According to PBEsol+DMFT at 600 K with no U on the anions, paramagnetic, at long wavelengths, Fe2Pt2O7 in P-1, triclinic (double counting: following, bands: pbesol, kelvin: 600, wavelength: 633) has a DMFT refractive index n in the long-wavelength limit of 3.00.

At the r2SCAN, at 300 K with vibrations level, Nb4NiGe in I422 shows a r2SCAN volume at 300 K including vibrational effects of 16.41 A^3/atom.

According to DFT-r2SCAN, WTe2 in Pnma, orthorhombic has a total magnetic moment per atom of 0.00 μ_B/atom.

At the DFT-r2SCAN level, CsNaCaI3Br in Pmc21 shows a density of 3.88 g/cm^3, an energy relative to competing phases of 14 meV/atom and a cohesive energy of the solid of 3.11 eV/atom.

According to DFT-r2SCAN, Mn2Al in I4/mmm, tetragonal has a ΔHf of -0.19 eV/atom.

At the DFT-r2SCAN level, the (131) surface of TaB in Cmcm shows a surface formation energy of 3.62 J m-2.

According to DFT-PBEsol, periclase (MgO) (temperature: 300, grain: 20) has a κL in the highest-conductivity direction (BTE, PBEsol, 300 K) of 53.67 W m⁻¹ K⁻¹, a PBEsol-BTE mean phonon thermal conductivity at 300 K neglecting phonon-isotope scattering of 60.93 W m⁻¹ K⁻¹, a PBEsol-BTE ratio of four-phonon to total scattering for heat-transporting modes at T = 300 K of 11.6 %, a phonon mean free path at 50% cumulative lattice thermal conductivity at 300 K (BTE, PBEsol) of 38.0 nm, a κL along a at 300 K (PBEsol, phonon BTE) of 53.67 W m⁻¹ K⁻¹ and a κL along b at 300 K (BTE, PBEsol) of 53.67 W m⁻¹ K⁻¹. When it is measured, the thermal conductivity is 60 W/(m K) (295 K).

According to DFT-r2SCAN, zircon-type NbBO4 has a volume per atom of 8.9 A^3/atom. In the lab, NbBO4 (I41/amd) shows a volume of 8.81 Å³/atom (diffraction).

According to DD-r2SCANH with spin-orbit coupling, CdIn2SnP4 in I-42m, tetragonal has a DD-r²SCANH Eg(min. direct) − Eg(fundamental) of 0.00 eV.

According to r2SCAN+rVV10, a (010) slab of Cd2GaAsS2 in Pmn21, orthorhombic has a surface formation energy of 0.57 J m-2.

According to DFT-r2SCAN, the (131) surface of Sc5Ta2B13 in Cmcm has a surface formation energy of 2.77 J m-2.

According to MPB, on r2SCAN+rVV10 with the gap of HSE06, Pt5Hf4SnS20 in P2/m, monoclinic has a min. pitch of two adjacent waveguides operating at 1310 nm of 855 nm.

According to r2SCAN with independent particles and HSE06's gap, where absorption reaches 1 per μm, BaC2O5 in Pc, monoclinic (gap: HSE06, wavelength: 266, thickness: 500) (remark: by direct transitions alone, 0.16 eV above the indirect gap) has a photon energy at α = 1 × 10⁴ cm⁻¹ of 7.33 eV.

At the r2SCAN+rVV10 level, SrSe3 in Aea2, orthorhombic shows a ΔHf of -1.14 eV/atom.

At the DFT-r2SCAN level, La2ScAlO6 in P21/c, monoclinic shows a static k value of 27.5.

According to DFT-r2SCAN, HfTaO3N in Cm, monoclinic has a density of 9.48 g/cm^3 and a cohesive energy of the solid of 7.49 eV/atom.

According to DFT-r2SCAN, ZrOsTe in F-43m, cubic has a volume per atom of 21.1 A^3/atom.

According to DFT-r2SCAN, CaAg11Al in C2/m, monoclinic has a compression modulus of 89 GPa.

At the DFT-r2SCAN level, ordered RbBaSb0.5P0.5 in P-6m2, hexagonal shows a computed minimum vertical gap between the valence and conduction bands of 1.21 eV.

At the DFT-r2SCAN level, MgAl2SiP4 in Pc, monoclinic shows a ΔHf of -0.61 eV/atom.

According to DFT-r2SCAN, half-Heusler ZrCoBi has a highest principal lattice thermal conductivity (LTC) at 300 K from an r2SCAN phonon BTE calculation of 17.20 W m⁻¹ K⁻¹.

At the Ziman's formula (on r2SCAN's electron-phonon coupling, with PBEsol's spin-orbit correction) level, Y3C12Sb2 in P-3m1 (spin-orbit: if heavy) shows a (1/ρ)(dρ/dT) of the phonon-limited resistivity at 300 K in r2SCAN with any SOC correction of 0.431 % per K.

At the DFT-r2SCAN level, Mn3Al in I4/mmm, tetragonal shows a ΔHf of -0.19 eV/atom.

At the r2SCAN, from the optical spectrum level, Cu2PtSc3O6 in P-3m1 shows a plasma frequency of the Drude term of 2.31 eV.